When the (1 1 0) facet of orthorhombic SiCO$_4$ (space group C222$_1$) (9.0 Å film) is calculated with PBE, the calculated minimum direct energy gap is 4.827 eV.

When a neutral missing Lu atom (V$_{Lu}$) in rhombohedral LaLuCO (space group R3m) (28-atom cell, from the pure elements) is calculated with PBE+D3 (remark: doubtful: it includes the strain energy of another functional's geometry), the defect formation enthalpy ΔH$_f$ is 6.01 eV.

Experiment gives SrZrO3 (Pnma) a volume of 13.79 Å³/atom (diffraction). We ran PBE on tetragonal perovskite SrZrO$_3$ and found that its V/N is 14.2 Å³/atom.

When the (111) surface of vacancy-ordered double perovskite Cs2TeCl6 (space group Fm-3m) (18.1 Å film) is calculated with HSE06@PBE, the CBM depth below vacuum is 3.07 eV.

When a two-dimensional crystal of trigonal InGaSe$_2$ (space group P$\bar{3}$m1) (1 layer) is calculated with PBE+D3(BJ), the calculated minimum direct energy gap is 1.693 eV.

We ran r2SCAN on a neutral H interstitial defect (H$_{i}$) in A15 Mo$_3$Si (space group Pm$\bar{3}$n) (32-atom cell, Si-rich) and found that its defect formation enthalpy ΔH$_f$ is 1.19 eV.

We ran PBE on a neutral missing Ti atom (V$_{Ti}$) in half-Heusler TiPtSn (24-atom cell) and found that its total magnetization of the cell is 0.006 Bohr magnetons and its largest single-site spin moment (m$_{max}$) is 0.002 Bohr magnetons.

We ran LDA on AlBNSb (space group P3m1) and found that its DOS within ~0.4 eV of E$_F$ is 0.103 states/eV per atom.

When monoclinic Bi$_4$PO$_4$Cl (space group C2/m) is calculated with PBE, the V/N is 19.5 Å³/atom.

We ran r2SCAN on a neutral Se-on-Cd antisite in Pd5CdSe (space group P4/mmm) (28-atom cell, from the pure elements) (remark: doubtful: it includes the strain energy of another functional's geometry) and found that its defect formation enthalpy ΔH$_f$ is 1.76 eV.

When the (11$\bar{2}$0) facet of rhombohedral GaBSb$_2$ (space group R3m) (8.0 Å film) is calculated with r2SCAN, the CBM depth below vacuum is 4.33 eV.

We ran SCAN on the (11-20) surface of Mg2PBr (space group R3m) (16.9 Å film) and found that its calculated bandgap is 1.23 eV.